When a neutral In antisite on the Na site in NaInOS (space group Pmm2) (cell size N_atoms = 32) is calculated with HSE06@PBE, the computed widest gap near the Fermi level is 1.052 eV and the computed gap between filled and empty levels is 1.052 eV. We ran PBE+D3 on a freestanding sheet of ordered In0.5Ga0.5Se (space group R3m) (2-layer) and found that its computed smallest direct gap is 1.121 eV. When lithium iron arsenide (100) (space group P4/nmm) (7.5 Å thick film) is calculated with r2SCAN+rVV10 (remark: doubtful: it includes the strain energy of another functional's geometry), the surface energy is 1.7 J/m². We ran revPBE on zinc gold germanide (ZnAuGe2) (space group Pmn21) (remark: doubtful: it includes the strain energy of another functional's geometry) and found that its formation energy is 0.1 eV per atom. We ran r2SCAN on ordered Sc0.5In0.5N (010) (space group C2/m) (6.5 Å thick film) and found that its surface energy is 2.2 J/m². When Mg substituting for In (next to 3 P and 1 Sb) in In4Al4P4Sb3As (space group R3m) (on 1 of 8 sublattice sites) is calculated with PBE, the computed widest gap near the Fermi level is 0.263 eV and the computed gap between filled and empty levels is 0.000 eV. Measurements on SnSb2Te4 (R-3m) find a volume of 31.94 Å³/atom (diffraction). We ran rev-vdW-DF2 on SnSb2Te4 (space group R-3m) and found that its volume is 33 Å³ per atom. We ran PBE+D3 on the (110) surface plane of CdIn intermetallic (space group P4/nmm) (6.7 Å thick film) and found that its work function is 4.1 eV. When the (100) surface plane of TiW2 intermetallic (space group Fmmm) (4.7 Å thick film) is calculated with PBEsol (remark: doubtful), the density of states within about 0.2 eV of the Fermi level is 1.076 states/eV per atom. We ran LDA on the (010) surface plane of copper gold telluride (CuAuTe) (space group Cmcm) (4.4 Å thick film) and found that its density of states within about 0.2 eV of the Fermi level is 0.243 states/eV per atom. When In2Al8P5Sb4As (space group Cm) is calculated with r2SCAN, the volume is 25 Å³ per atom. We ran r2SCAN+D3(BJ) on a neutral Sb monovacancy (site 3 of 3) in BiSb3SeTe5 (space group Cm) (cell size N_atoms = 30) (remark: doubtful: the moment doesn't fit the electron count, so bands are partly filled on this k-mesh) and found that its net spin moment of the cell is 0.778 μB and its largest spin moment on one atom is 0.082 μB.